Calculated properties

* PtHfSe2S2 in P-3m1: r²SCAN+D4 volume 22.7 Å³/atom
* La<sub>3</sub>CdN in Pm-3m, no. 221: r²SCAN+rVV10 volume 26.7 Å³/atom
* Sr2Pd2GeP in P-6m2: r²SCAN+rVV10 volume 22.9 Å³/atom
* Hf<sub>2</sub>SnN<sub>4</sub> in Fd-3m, no. 227: HSE volume 13.2 Å³/atom
* BaV<sub>2</sub>O<sub>6</sub> in C2/m, no. 12: r²SCAN+rVV10 volume 13.4 Å³/atom
* Ba2CuSe in P3m1: r²SCAN volume 36.7 Å³/atom
* Lu3Pd2CuAl3 in P-62m: r²SCAN volume 18.5 Å³/atom
* LiBF4 in I-4: r²SCAN+rVV10 volume 13.2 Å³/atom; vs lab value: LiBF4 (P3121): volume = 12.67 Å³/atom (200 K, diffraction)
* Li2Mg4O5 in R-3m: HSE volume 8.9 Å³/atom
* MgAlSbTe in R3m: r²SCAN+rVV10 volume 31.2 Å³/atom
* Ta<sub>2</sub>CoSi<sub>2</sub> in Immm, no. 71: GGA-PBE volume 14.1 Å³/atom
* icosahedral boron arsenide (B<sub>6</sub>As): r²SCAN volume 9.2 Å³/atom
* BeIn<sub>2</sub>F<sub>4</sub> in Pnma, no. 62: r²SCAN volume 17.7 Å³/atom
* EuAgCl<sub>4</sub> in I4<sub>1</sub>/a, no. 88: r²SCAN+rVV10 volume 24.9 Å³/atom
* SrPdCl<sub>6</sub> in F-43m, no. 216: r²SCAN+rVV10 volume 25.7 Å³/atom
* YbHgSn in P63mc: r²SCAN volume 25.7 Å³/atom
* ScO(OH) in Pmn2<sub>1</sub>, no. 31: optB86b-vdW volume 9.5 Å³/atom
* ScTaO3F2 in Pba2: r²SCAN volume 13.1 Å³/atom
* Mo2B3 in P63/mmc: r²SCAN volume 10.2 Å³/atom
* LiGa<sub>2</sub>SbO<sub>6</sub> in Pmn2<sub>1</sub>, no. 31: r²SCAN volume 10.3 Å³/atom
* LaAuCd in P-62m, no. 189: r²SCAN volume 25.2 Å³/atom; vs lab value: volume = 24.74 Å³/atom (diffraction)
* LuNiCd<sub>4</sub> in Cmcm, no. 63: r²SCAN volume 20.4 Å³/atom
* ordered Sr<sub>0.5</sub>Ca<sub>0.5</sub>NbO<sub>3</sub> in Pmn2<sub>1</sub>, no. 31: r²SCAN volume 12.7 Å³/atom
* NaSn<sub>2</sub>P<sub>2</sub> in R-3m, no. 166: r²SCAN volume 24.1 Å³/atom